Within optB88-vdW, TaSe2 (tantalum selenide) (space group P6_3/mmc) is found to have a bulk modulus of 45 GPa. When TaSe2 (phase not stated) is measured, the bulk modulus is 44 GPa.
Within MEAM (force field), wurtzite AlN is found to have a shear modulus (Hill average) of 70.19 GPa, a Young's modulus (Hill average) of 191.6 GPa, an energy relative to the zinc blende structure of -29.97 meV/atom, a Poisson's ratio (Hill average) of 0.365, a Vickers hardness (empirical estimate) of 10.60 GPa and a longitudinal speed of sound in a polycrystal of 10.06 km/s. In the lab, AlN (P63mc) shows a shear modulus of 128 GPa (isotropic average), a Young's modulus of 320 GPa (ceramic, hot isostatically pressed), a Poisson's ratio of 0.238 (ceramic), a Vickers hardness of 12.01 GPa (approximate value) and a longitudinal speed of sound of 10.72 km/s (typical polycrystalline ceramic, density 3.23 g/cm3).
NiB (nickel boride) (space group P6_3/mmc) (ε_biax = +3% in the (0001) plane) was studied in GGA-PBE (remark: without LO-TO splitting), where its top optical phonon equals 1183 cm⁻¹.
ordered Sn0.5Ge0.5O2 (space group Cmmm) was studied in HSE06 hybrid DFT, where its computed band gap equals 2.83 eV.
ilmenite LiNbO3 (ε_biax = -1.2% in the (10-10) plane) was studied in GGA-PBEsol, where its lattice constant c equals 13.99 Å, its density equals 4.530 g/cm³, its mean distance to the nearest neighbour equals 1.926 Å, its shortest distance from Nb to its first shell of neighbours equals 1.880 Å, its longest distance from Nb to its first shell of neighbours equals 2.123 Å and its strain normal to the (10-10) plane equals 0.767 %. In the lab, unstrained LiNbO3 (R-3) shows a = 5.212, c = 14.356 Å (diffraction). In the lab, unstrained LiNbO3 (R3c) shows a density of 4.7 g/cm³ (single crystal, trigonal 3m).
HfSnO4 (hafnium tin oxide) (space group P-4m2) (under 5 GPa pressure) was studied in GGA-PBE, where its volume equals 11.4 Å³ per atom.
tetragonal GeS2 (space group I-42d) was studied in PBE+D3(BJ), where its mean electron mass equals 0.72 electron masses.
Sr2ZrRuO6 (space group I4/m) was studied in DFT-LDA, where its density of states within about 0.2 eV of the Fermi level equals 0.313 states/eV per atom, its spin polarisation near the Fermi level equals -65.46 % and its largest spin moment on one atom equals 1.384 μB.
Within GGA-PBE, mohite (Cu2SnS3) is found to have an energy of formation of -0.33 eV per atom. When it is measured, the formation enthalpy is -264 kJ/mol (from its formation enthalpy from sulphides).
ordered Zr1.5Ti1.5Hg (space group R32) (ε_biax = +2% in the (10-10) plane, all other strains zero) was studied in DFT-LDA, where its density of states within about 0.2 eV of the Fermi level equals 0.768 states/eV per atom, its energy relative to the unstrained cell equals 12.89 meV/atom and its mean in-plane stress, positive in tension equals 5.502 GPa.
Within rev-vdW-DF2, MoReTe4 (space group P-6m2) (at 2 GPa) is found to have a volume of 24.3 Å³ per atom.
Within GGA-PBE, InAlO3 (indium aluminum oxide) (space group Cm) is found to have a mean electron mass of 0.26 electron masses.
ScGaN2 (space group P3m1) was studied in GW (G0W0 from PBE), where its computed band gap equals 3.10 eV.
Within r²SCAN+D3(BJ), Cs2SiF6 (space group Fm-3m) is found to have an energy of formation of -3.41 eV per atom. Measurements on it find a formation enthalpy of -2801 kJ/mol (298 K).
Hf2WSiC4 (space group P3m1) was studied in PET-OMAD-S (machine-learned potential), where its volume equals 13.5 Å³ per atom.
Within SevenNet-0 (machine-learned potential), ordered KBa1.5Sr1.5 (space group R3m) is found to have a lowest optical phonon at the zone centre (negative if imaginary) of 34.34 cm⁻¹.
Within r2SCAN meta-GGA, the Y-Ag-Hg-In compound Y4AgHg2In (space group R-3m) is found to have a volume of 25.4 Å³ per atom.
NaYAsBr (space group P4/mmm) was studied in r2SCAN meta-GGA (remark: without LO-TO splitting), where its top optical phonon equals 188 cm⁻¹.
GeSi4C5 (space group R3m) (at 1 GPa) was studied in DFT-LDA, where its density of states within about 0.2 eV of the Fermi level equals 0.183 states/eV per atom.
Sc2AlB3N6 (space group P3m1) was studied in r²SCAN+D3(BJ), where its computed band gap equals 0.00 eV.
Within PBE+D3(BJ), W3NbS8 (tungsten niobium sulfide) (space group P-6m2) is found to have an energy of formation of -1.01 eV per atom.
Within GGA-PBEsol, Ag2HgSiO4 (space group Pc) ([010] axis strained uniaxially by -0.8%) is found to have a longest distance from Hg to its first shell of neighbours of 2.341 Å and a mean transverse strain of 0.371 %.
Within PET-OMat-S (machine-learned potential), In2GaAlSb4 (indium gallium aluminum antimonide) (space group Cm) is found to have a volume of 33.2 Å³ per atom.
Within GW (G0W0 from PBEsol), SrMgF4 (strontium magnesium fluoride) (space group R-3m) is found to have a computed smallest direct gap of 9.936 eV.